| compound | space group | system | experimental value | theory | remark | result |
|---|---|---|---|---|---|---|
| cubic MgTiRhAl | #216 | - | - | DFT (PBEsol) | - | formation energy -0.55 eV/atom |
| rhombohedral K3Ag3Bi2 | #166 | - | - | vdW-DF3-opt2 | - | formation energy -0.28 eV/atom |
| cubic Au3VTe4 | #215 | - | - | DFT (LDA) | - | hole mass (harmonic mean over directions) 0.257 m_e; shear modulus (Hill average) 15.42 GPa; Young's modulus (Hill average) 39.77 GPa; elastic constant C11 53.39 GPa; elastic constant C12 20.60 GPa |
| orthorhombic CoB | #62 | -3% biaxial strain in the (010) plane | unstrained CoB (Pnma): band gap 0 eV (a metal, no gap) | HSEsol | - | calculated band gap 0.00 eV |
| orthorhombic InAl2Sb3 | #31 | - | - | DFT (r2SCAN) | - | density 4.722 g/cm³; mean distance to the nearest neighbour 2.696 Å; lattice constant a 4.456 Å; lattice constant b 13.40 Å; lattice constant c 6.291 Å; mean distance from the Sb site to its 4 nearest neighbours 2.731 Å |
| tetragonal BaMgPtGe2 | #119 | - | - | DFT (PBEsol) | without LO-TO splitting | highest zone-center phonon frequency 277 cm-1 |
| monoclinic Au4SnSb | #12 | - | - | hybrid DFT (HSE06) | without LO-TO splitting | highest zone-center phonon frequency 112 cm-1 |
| tetragonal Hf4NiAl | #97 | - | - | MACE-MPA-0 (machine-learned potential) | - | formation energy -0.28 eV/atom |
| scheelite-type BaWO4 | #88 | - | highest zone-centre phonon 925 cm⁻¹ (spontaneous Raman) | PBE0+SOC | without LO-TO splitting | highest zone-center phonon frequency 960 cm-1 |
| Cs4H4Se3S | Cm | - | - | DFT (r2SCAN) | - | density 3.319 g/cm³; mean distance to the nearest neighbour 2.063 Å; lattice constant a 9.857 Å; lattice constant b 11.21 Å; lattice constant c 8.008 Å; β of the conventional cell 114.5 ° |
| orthorhombic CaCoOS | #36 | - | - | PBEsol+DMFT | - | calculated band gap 2.81 eV |
| monoclinic Ba2SrCu3O6 | #12 | +0.8% biaxial strain in the (100) plane | - | PET-OMAD-S (machine-learned potential) | - | lowest optical phonon at the zone centre (negative if imaginary) 100.6 cm⁻¹ |
| trigonal Mg2B | #164 | - | - | DFT (PBEsol) | - | lowest optical phonon at the zone centre (negative if imaginary) 75.88 cm⁻¹ |
| rhombohedral Na2SrPbCl6 | #146 | - | - | DFT (PBEsol) | - | volume 28.2 Å³/atom |
| tetragonal KBa2PO | #123 | - | - | mBJ | - | mean electron effective mass 0.34 m_e |
| rhombohedral Cd3Zn4Se7 | #160 | +2% biaxial strain in the (0001) plane | - | GW (G₀W₀@r2SCAN) | - | calculated smallest direct gap 1.646 eV |